Calculated properties

We ran Boltzmann equation in r2SCAN+rVV10 on Be1 Se2 Zn1 in I$\bar{4}$2d, tetragonal (temperature: 300) and found that its mean lattice thermal conductivity in r2SCAN with dispersion forces at 300 K is 18.6 W/(m K), its lattice thermal conductivity in its worst direction at 300 K by the Boltzmann equation in r2SCAN is 18.18 W/(m K), its ratio of the best direction's lattice thermal conductivity to the worst's at 300 K by the Boltzmann equation in r2SCAN is 1.03, its mean width of the phonons, as a share of their frequency, at 300 K by the Boltzmann equation in r2SCAN is 0.50 % and its share of the lattice thermal conductivity that is tunnelling between modes at 300 K by the Boltzmann equation in r2SCAN is 0.92 %.
When Y3SnSe2 in C2/c is calculated with DFT-r2SCAN, the ratio of the second-greatest to the greatest of the three principal plasma energies is 0.99, the share of sunlight that a flat surface absorbs is 60 %, the transmittance of daylight through a film 200 nm thick is 0.00 %, the plasmonic quality −ε1/ε2 at 555 nm is 0.00, the reflectance at 555 nm is 35 % and the contrast of the reflectance between polarisations at 555 nm is 1 points.
We ran r2SCAN+rVV10 on rock-salt TaC in Fm$\bar{3}$m, cubic and found that its formation energy is -0.72 eV/atom. In experiments on TaC (Fm-3m), the formation enthalpy is -144.1 kJ/mol (compiled thermochemical value).
We ran DFT-r2SCAN on wurtzite CdO and found that its magnetic moment is 0.00 μB/atom.
When Al4 Be20 Co4 Ru1 Si1 in R3m, rhombohedral is calculated with DFT-r2SCAN, the density is 4.13 g/cm³, the energy above competing phases is 1 meV/atom and the cohesive energy is 4.34 eV/atom.
We ran DFT-r2SCAN on the (102) surface plane of As4 Ge1 Si1 Zn2 in I$\bar{4}$, tetragonal and found that its surface energy is 0.78 J/m2.
When the (111) surface plane of Fe1 Rh2 Sc1 in P4/mmm, tetragonal is calculated with DFT-r2SCAN, the work function is 4.12 eV.
When Dy2 Ge1 Se1 in C2/c, monoclinic is calculated with phonons alone in r2SCAN, at 300 K, the mean free path of electrons at 300 K in r2SCAN is 20.6 nm.
When the (10$\bar{1}$1) surface plane of B4 Mo1 in R$\bar{3}$m, rhombohedral is calculated with r2SCAN+rVV10, the surface energy is 2.74 J/m2.
We ran DFT-r2SCAN on wakefieldite (YVO$_{4}$) (temperature: 300) and found that its lattice thermal conductivity in its best direction at 300 K by the Boltzmann equation in r2SCAN is 11.47 W/(m K), its mean lattice thermal conductivity with one isotope of each element at 300 K by the Boltzmann equation in r2SCAN is 9.26 W/(m K), its share of the heat-carrying phonons' scattering that is by four-phonon collisions at 300 K by the Boltzmann equation in r2SCAN is 7.8 %, its free path beyond which half of the heat is carried at 300 K by the Boltzmann equation in r2SCAN is 23.6 nm, its lattice thermal conductivity along a at 300 K by the Boltzmann equation in r2SCAN is 8.14 W/(m K) and its lattice thermal conductivity along b at 300 K by the Boltzmann equation in r2SCAN is 8.14 W/(m K). Measurements on YVO4 (I41/amd) find a thermal conductivity of 8.9 W/(m K) (in the basal plane, 295 K, quasi-one-dimensional flash method).
We ran DFT-HSE06 on Ba4Y3AgAl4O15 in Cmc21 and found that its computed band gap is 4.11 eV.
When O5 V2 in Pmmn, orthorhombic is calculated with a calculation of effective masses (r2SCAN on HSE06's structure, without spin-orbit coupling), the distance from the holes' edge to the other spin's is 0.00 eV.
We ran r2SCAN+U on Ba1 Cr1 O7 P2 in P$\bar{1}$, triclinic (remark: the crystal is unstable) and found that its energy given off in reacting with ice is 1.04 eV per molecule.
When Cr2TiV2O10 in Pc is calculated with r2SCAN+U, the largest atomic moment is 2.31 μB, the magnetisation is 0.00 T and the lead of parallel spins over the best other order is -17 meV per magnetic atom.
We ran HSE06+D3 on BiSiSe3 in R-3 and found that its formation energy is -0.46 eV/atom.
When Al2 Fe2 Os1 Si3 in P$\bar{1}$, triclinic is calculated with DFT-HSE06, the computed band gap is 1.06 eV.